Calculated properties

When the yttrium germanide Y4Ge3 (I-43d, No. 220) is calculated with r2SCAN meta-GGA, the mean atomic volume is 24.7 Å³/atom.

When the lithium indium molybdenum oxide LiInMo3O8 (P3m1, No. 156) is calculated with r²SCAN+U, the mean atomic volume is 11.0 Å³/atom.

Measurements on InTaO4 (P2/c) find a volume of 11.98 Å³/atom (diffraction). When wolframite InTaO4 is calculated with optB86b-vdW, the mean atomic volume is 12.2 Å³/atom.

When Cs2Pd3Bi3 (P-6m2) (no spin) is calculated with r²SCAN+rVV10, the mean atomic volume is 33.7 Å³/atom.

As measured, VO (Fm-3m) has a volume of 8.74 Å³/atom (diffraction). We ran r²SCAN+rVV10 on VO (Pmmn) and found that its mean atomic volume is 9.6 Å³/atom.

When CuGa2Si2As5 (P1) is calculated with HSE06 hybrid DFT, the mean atomic volume is 21.5 Å³/atom.

We ran r2SCAN meta-GGA on InSbTe2 (I41/amd, No. 141) and found that its mean atomic volume is 31.4 Å³/atom.

We ran r²SCANh on Sm3SbO7 (Amm2, No. 38) and found that its mean atomic volume is 13.8 Å³/atom.

We ran r2SCAN meta-GGA on the lithium nickel germanide LiNiGe (P4/nmm, No. 129) and found that its mean atomic volume is 15.1 Å³/atom.

When Na6CdO4 (P63mc) is calculated with r2SCAN meta-GGA, the mean atomic volume is 14.2 Å³/atom.

When Ag2Bi2SeS3 (Imm2, No. 44) is calculated with HSE06 hybrid DFT, the mean atomic volume is 23.9 Å³/atom.

When the radium gold hydride RaAuH2 (Cmcm, No. 63) is calculated with r2SCAN meta-GGA, the mean atomic volume is 19.3 Å³/atom.

When Ag3SbSe3 (R3c, No. 161) is calculated with r²SCAN+rVV10, the mean atomic volume is 24.0 Å³/atom.

We ran vdW-DF3-opt2 on AlCl3F6 (R-3, No. 148) and found that its mean atomic volume is 17.2 Å³/atom.

When the lithium manganese nickel phosphide LiMn2Ni2P12 (Cm, No. 8) (no spin) is calculated with r2SCAN meta-GGA, the mean atomic volume is 14.0 Å³/atom.

When BiZnAsBr2 (Pm, No. 6) is calculated with r²SCAN+D4, the mean atomic volume is 31.9 Å³/atom.

When the sodium tantalum oxide NaTaO2 (P63/mmc, No. 194) is calculated with HSE06 hybrid DFT, the mean atomic volume is 10.8 Å³/atom.

When MgPdGeO4 (Imma, No. 74) is calculated with r2SCAN meta-GGA, the mean atomic volume is 11.3 Å³/atom.

We ran r2SCAN meta-GGA on the praseodymium palladium hydride PrPd2H2 (P6/mmm, No. 191) and found that its mean atomic volume is 13.7 Å³/atom.

When intermetallic LiRu2Rh2 (R-3m, No. 166) is calculated with r2SCAN meta-GGA, the mean atomic volume is 13.6 Å³/atom.

We ran GGA-PBEsol on intermetallic LaCuIn (P-62m, No. 189) and found that its mean atomic volume is 22.6 Å³/atom.

When CsSiBr3 (R-3m) is calculated with r²SCAN+rVV10, the mean atomic volume is 38.9 Å³/atom.

When the cesium tantalum oxide CsTaO3 (Pmma, No. 51) is calculated with r2SCAN meta-GGA, the mean atomic volume is 19.5 Å³/atom.

We ran r²SCAN+U on the lithium chromium fluoride Li9Cr2F15 (P-1, No. 2) and found that its mean atomic volume is 9.4 Å³/atom.

In the lab, Be2C (Fm-3m) shows a volume of 6.77 Å³/atom (diffraction). When the beryllium carbide Be2C (Fm-3m, No. 225) is calculated with DFT-LDA, the mean atomic volume is 6.5 Å³/atom.

When the potassium niobium nitride KNbN2 (Pbca, No. 61) is calculated with HSE06 hybrid DFT, the mean atomic volume is 18.2 Å³/atom.

As measured, Re3B (Cmcm) has a volume of 12.21 Å³/atom (diffraction). When the rhenium boride Re3B (Cmcm, No. 63) is calculated with r2SCAN meta-GGA, the mean atomic volume is 12.3 Å³/atom.

When NaSH (R3m, No. 160) is calculated with r²SCAN+rVV10, the mean atomic volume is 16.4 Å³/atom.

When intermetallic MgPd2Ag (P4/mmm, No. 123) is calculated with r2SCAN meta-GGA, the mean atomic volume is 15.8 Å³/atom.

When Cs2GaIBr6 (C2/c, No. 15) is calculated with r²SCAN+rVV10, the mean atomic volume is 37.7 Å³/atom.

When the thallium indium molybdenum oxide Tl3InMo2O8 (C2, No. 5) is calculated with r²SCAN+rVV10, the mean atomic volume is 18.6 Å³/atom.

We ran r²SCAN+rVV10 on Cs4MgGe3Cl12 (R3m, No. 160) and found that its mean atomic volume is 28.9 Å³/atom.